Simulation summary

Formula  Space group  Case  expt.  Method  Result
Ni3Ag3Sn2  P4mm, #99  -  -  DFT (PBEsol)  a-axis lattice constant 4.015 angstrom; cell parameter along the c axis 7.555 angstrom; theoretical density 10.05 g/cm3; mean NN distance 2.646 angstrom; minimum first-shell coordination distance d_min of Ni 2.540 angstrom; maximum distance from Ni to its first-shell neighbors 3.201 angstrom
Sn2GeSiO8  I-4, #82  -  -  DFT (PBEsol)  a-axis lattice constant 4.757 angstrom; cell parameter along the c axis 10.70 angstrom; theoretical density 6.395 g/cm3; mean NN distance 1.787 angstrom; minimum first-shell coordination distance d_min of Sn 2.066 angstrom; maximum distance from Sn to its first-shell neighbors 2.260 angstrom
SnZn3S4  P4/mmm  -  -  DFT (PBE)  a-axis lattice constant 3.794 angstrom; cell parameter along the c axis 10.44 angstrom; theoretical density 4.896 g/cm3; mean NN distance 2.510 angstrom
TaNbP2  Imm2, #44  -1.6% (001) biaxial strain  -  DFT (PBE)  a-axis lattice constant 3.278 angstrom; cell length b 3.293 angstrom; cell parameter along the c axis 11.62 angstrom; theoretical density 8.892 g/cm3; mean NN distance 2.522 angstrom; minimum first-shell coordination distance d_min of P 2.521 angstrom
Si2GeSn  P3m1, #156  uniaxially strained by -2.25% along [1-100]  -  DFT (PBEsol)  a-axis lattice constant 3.987 angstrom; cell parameter along the c axis 6.757 angstrom; theoretical density 4.347 g/cm3; mean NN distance 2.441 angstrom; minimum first-shell coordination distance d_min of Si 2.398 angstrom; maximum distance from Si to its first-shell neighbors 2.596 angstrom
CsRbW4O12  F-43m, #216  -  -  DFT (PBEsol)  a-axis lattice constant 10.33 angstrom; theoretical density 6.908 g/cm3; mean NN distance 2.076 angstrom
tetragonal perovskite PbTiO3  -  +2.4% (001) biaxial strain  unstrained PbTiO3 (tetragonal, P4mm): a = 3.902, c = 4.147 Å  DFT (PBEsol)  a-axis lattice constant 3.968 angstrom; mean NN distance 2.023 angstrom; minimum first-shell coordination distance d_min of Pb 2.536 angstrom
Mn2STe  Cm, #8  -  -  DFT (PBEsol)  a-axis lattice constant 6.857 angstrom; cell length b 4.022 angstrom; cell parameter along the c axis 6.420 angstrom; theoretical density 5.217 g/cm3; mean NN distance 2.362 angstrom; interaxial angle β in the conventional cell 104.3 deg
Cd3SeTe2  C222, #21  -  -  r2SCAN meta-GGA  a-axis lattice constant 4.527 angstrom; cell length b 7.612 angstrom; cell parameter along the c axis 10.27 angstrom; theoretical density 6.303 g/cm3; mean NN distance 2.787 angstrom; minimum first-shell coordination distance d_min of Se 2.725 angstrom
BiVC2  P63mc, #186  -  -  PBE+D3(BJ)  a-axis lattice constant 3.349 angstrom; cell parameter along the c axis 13.64 angstrom; theoretical density 7.118 g/cm3; mean NN distance 2.016 angstrom; minimum first-shell coordination distance d_min of C 1.909 angstrom; maximum distance from C to its first-shell neighbors 1.966 angstrom
chalcopyrite BeSiN2  -  uniaxially strained by -0.8% along [001]  unstrained BeSiN2 (wurtzite, P63mc): density = 3.24 g/cm³ (X-ray density)  DFT (PBEsol)  a-axis lattice constant 4.061 angstrom; cell parameter along the c axis 8.065 angstrom; theoretical density 3.251 g/cm3; mean NN distance 1.750 angstrom; minimum first-shell coordination distance d_min of Be 1.763 angstrom; maximum distance from Be to its first-shell neighbors 1.763 angstrom
GdAu4Al8Si  I4/mmm, #139  -  a = 5.979, c = 28.627 Å (X-ray diffraction)  PBE+U  a-axis lattice constant 6.020 angstrom; cell parameter along the c axis 28.94 angstrom
K2SiF6  Fm-3m  +1% biaxial strain in the (111) plane  unstrained K2SiF6 (Fm-3m): a = 8.046 Å (diffraction); unstrained K2SiF6 (hieratite, Fm-3m): density = 2.75 g/cm³  DFT-LDA  a-axis lattice constant 7.817 angstrom; theoretical density 3.064 g/cm3; mean NN distance 1.932 angstrom; minimum first-shell coordination distance d_min of K 2.760 angstrom; maximum distance from K to its first-shell neighbors 2.792 angstrom; strain perpendicular to the (111) plane -0.853 %
HfZrTi2W8  P3m1, #156  -  -  DFT (PBE)  a-axis lattice constant 5.383 angstrom; cell parameter along the c axis 8.613 angstrom; theoretical density 14.11 g/cm3; mean NN distance 2.789 angstrom; minimum first-shell coordination distance d_min of Hf 3.130 angstrom; maximum distance from Hf to its first-shell neighbors 3.290 angstrom
Co6PtNi  P-6m2, #187  uniaxially strained by +2% along [11-20]  -  DFT (PBEsol)  a-axis lattice constant 5.027 angstrom; cell parameter along the c axis 4.015 angstrom; theoretical density 11.32 g/cm3; mean NN distance 2.445 angstrom; minimum first-shell coordination distance d_min of Ni 2.485 angstrom; maximum distance from Ni to its first-shell neighbors 2.566 angstrom
CdHgSe2  P-4m2, #115  -0.5% (001) biaxial strain  -  DFT (PBE)  a-axis lattice constant 4.391 angstrom; cell parameter along the c axis 6.260 angstrom; theoretical density 6.479 g/cm3; mean NN distance 2.690 angstrom; minimum first-shell coordination distance d_min of Se 2.684 angstrom; maximum distance from Se to its first-shell neighbors 2.709 angstrom